| compound | space group | case | method | remark | result | experimental value |
|---|---|---|---|---|---|---|
| tetragonal AGS | - | - | r²SCAN | - | computed bandgap energy 1.5 eV | band gap = 2.56 eV |
| CaPb2Zr2 | P4/nmm, no. 129 | - | PBEsol | - | DOS within ~0.2 eV of EF 1.267 states/eV per atom | - |
| Ge2NbTi | Amm2, no. 38 | (100)-plane biaxial strain: +1.5% | PBEsol | - | computed bandgap energy 0.0 eV | - |
| stannite CoCu2S4Si | - | (001)-plane biaxial strain: -0.8% | optB88-vdW | - | DOS within ~0.4 eV of EF 0.370 states/eV per atom; largest on-site spin moment 2.066 μB | - |
| Fe4LaSc | F-43m, no. 216 | - | PBEsol | - | a-axis lattice constant 7.091 Å; D_calc 7.588 g/cm^3; mean nearest-neighbor separation 2.640 Å; distance from iron to the closest atom in its first coordination shell 2.491 Å; distance from Fe to its farthest first-shell neighbor 2.523 Å | - |
| Cu5PdSn6 | P-3m1, no. 164 | - | r²SCAN | - | DOS within ~0.4 eV of EF 0.318 states/eV per atom | - |
| 1T-TiSSe | P3m1 | - | rVV10 | - | atomic volume 21 Å³/atom | - |
| FeMnNi4Pt2 | C2/m, no. 12 | +2.25% uniaxial deformation along [001], cell otherwise fixed | RPBE | - | DOS within ~0.2 eV of EF 0.719 states/eV per atom; DOS spin polarization near EF -45.30 %; largest on-site spin moment 3.517 μB | - |
| MgZn2O3 | Cc | -3% uniaxial strain along [001] | PBEsol | - | distance from Zn to its farthest first-shell neighbor 1.992 Å; ⟨ε⊥⟩ 1.050 % | - |
| GaMnNiSn | F-43m, no. 216 | - | AM05 | - | net magnetic moment μ 0.9 Bohr magnetons per atom | - |
| beta-disodium disulfide | - | (0001)-plane biaxial strain: +1% | GLLB-SC | - | conduction-band effective mass 0.61 m_e | - |
| B2SiTa3 | P-3m1, no. 164 | - | LDA | - | DOS within ~0.2 eV of EF 0.363 states/eV per atom | - |
| H2Ni2Th | P6/mmm, no. 191 | - | r²SCAN | - | atomic volume 11 Å³/atom | volume = 10.25 Å³/atom (diffraction) |
| AgCu2Sn | P3m1, no. 156 | - | r²SCAN | doubtful: it includes the strain energy of another functional's geometry | formation energy per atom 0.1 eV/atom | - |
| CCu3Se | Amm2, no. 38 | - | PBE | - | formation energy per atom 0.5 eV/atom | - |
| HfNi2Si2 | I4/mmm | - | PET-OMAD-S (machine-learned potential) | - | atomic volume 13 Å³/atom | - |